{"compound": "Sn₂Cu₃Ni₃", "space_group": "No. 6", "system": "-1% uniaxial strain along [001]", "method": "MACE-MPA-0 (machine-learned potential)", "energy relative to the unstrained cell [meV/atom]": 0.576, "uniaxial stress, positive in tension [GPa]": -1.399}
{"compound": "Zr₃Pb₂SrO₉", "space_group": "No. 38", "method": "revPBE", "computed band gap [eV]": 3.31}
{"compound": "Sc₃YLu₂O₉", "space_group": "No. 156", "system": "+3% biaxial strain in the (0001) plane, other dimensions held", "method": "DFT-PBEsol", "mean electron mass [electron masses]": 1.43}
{"compound": "InScY₂N₄", "space_group": "No. 47", "method": "DFT-PBE", "mean electron mass [electron masses]": 0.20}
{"compound": "SrMgOsO4", "space_group": "I4mm", "method": "DFT-PBEsol", "density of states within about 0.2 eV of the Fermi level [states/eV per atom]": 0.368}
{"compound": "CsBa2AsBr2", "space_group": "P-6m2", "system": "+1.5% biaxial strain in the (0001) plane, other dimensions held", "method": "DFT-PBEsol", "energy relative to the unstrained cell [meV/atom]": 2.841, "mean in-plane stress, positive in tension [GPa]": 0.779}
{"compound": "V₂Ti₂WC₅", "space_group": "No. 160", "method": "GFN1-xTB (tight binding)", "lowest optical phonon at the zone centre (negative if imaginary) [cm⁻¹]": 96.29}
{"compound": "Ni₃Rb₂S₄", "space_group": "No. 69", "method": "DFT-PBEsol", "remark": "doubtful", "hole mass (harmonic mean over directions) [m_e]": 2.006}
{"compound": "W₅Nb₂", "space_group": "No. 12", "system": "-0.5% biaxial strain in the (010) plane", "method": "DFT-PBE", "density of states within about 0.2 eV of the Fermi level [states/eV per atom]": 0.422, "energy relative to the unstrained cell [meV/atom]": 1.131, "mean in-plane stress, positive in tension [GPa]": -2.229}
{"compound": "GaAlPN", "space_group": "Pmm2", "method": "DFT-PBEsol", "lowest optical phonon at the zone centre (negative if imaginary) [cm⁻¹]": 149.9}
{"compound": "Ga₂B₂N₃As", "space_group": "No. 25", "system": "at 4 GPa", "method": "r2SCAN+rVV10", "hole mass (harmonic mean over directions) [m_e]": 1.087}
{"compound": "Al₂FeLa₃O₉", "space_group": "No. 123", "system": "-2% biaxial strain in the (110) plane", "method": "DFT-PBEsol", "lattice constant a [Å]": 3.760, "lattice constant c [Å]": 11.16, "density [g/cm³]": 7.061, "mean distance to the nearest neighbour [Å]": 2.015, "shortest distance from Al to its first shell of neighbours [Å]": 1.842, "longest distance from Al to its first shell of neighbours [Å]": 1.880}
{"compound": "Zn₂SSe", "space_group": "No. 156", "method": "DFT-PBEsol", "density [g/cm³]": 4.823, "mean distance to the nearest neighbour [Å]": 2.364, "lattice constant a [Å]": 3.882, "lattice constant c [Å]": 19.14, "mean distance from the Zn site to its 4 nearest neighbours [Å]": 2.383}
{"compound": "Hg₂SeTe", "space_group": "No. 47", "method": "DFT-PBE", "volume [Å³ per atom]": 26.7}
{"compound": "rutile HfO₂", "space_group": "No. 136", "system": "+1.6% biaxial strain in the (001) plane, other dimensions held", "lab value": "unstrained HfO2 (phase not stated): band gap 5.8 eV (approximate value)", "method": "DFT (LDA)", "computed band gap [eV]": 3.84}
{"compound": "NbReS2Te2", "space_group": "P-6m2", "method": "r2SCAN+rVV10", "density of states within about 0.2 eV of the Fermi level [states/eV per atom]": 0.982}
{"compound": "La4CuAlO8", "space_group": "C2/m", "system": "+1.2% biaxial strain in the (010) plane", "method": "DFT-PBEsol", "remark": "doubtful", "mean electron mass [electron masses]": 1.58}
{"compound": "Hf₂TiS₆", "system": "2D form", "method": "RPBE", "ionization potential [eV]": 6.04}
{"compound": "GeBiSbTe4", "space_group": "C2/m", "method": "DFT (r2SCAN)", "lattice constant a [Å]": 26.73, "lattice constant b [Å]": 4.304, "lattice constant c [Å]": 7.526, "density [g/cm³]": 7.048, "mean distance to the nearest neighbour [Å]": 2.996, "β of the conventional cell [°]": 95.79}
{"compound": "diamond-cubic Ge", "space_group": "Fd-3m", "lab value": "volume 22.64 Å³/atom (298 K, diffraction)", "method": "r2SCAN+D3(BJ)", "volume [Å³ per atom]": 22.6}
{"compound": "MgRbF₃", "space_group": "No. 221", "system": "on the lattice of KMgF3", "method": "DFT (LDA)", "Poisson's ratio (Hill average)": 0.261, "longitudinal speed of sound in a polycrystal [km/s]": 6.613, "transverse speed of sound in a polycrystal [km/s]": 3.759, "elastic Debye temperature [K]": 543.5}
{"compound": "Rb5Cl3Br2", "space_group": "Immm", "system": "-0.5% biaxial strain in the (001) plane", "method": "DFT-PBEsol", "longest distance from Rb to its first shell of neighbours [Å]": 3.417, "strain normal to the (001) plane [%]": 0.415}
{"compound": "CuPt₂LiO₆", "space_group": "No. 155", "method": "MACE-MPA-0 (machine-learned potential)", "volume [Å³ per atom]": 10.5}
{"compound": "TaMoSe4", "system": "sheet, +3% uniaxial strain in its plane, at right angles to a shortest lattice vector", "method": "DFT (r2SCAN)", "remark": "without LO-TO splitting", "top optical phonon [cm⁻¹]": 301}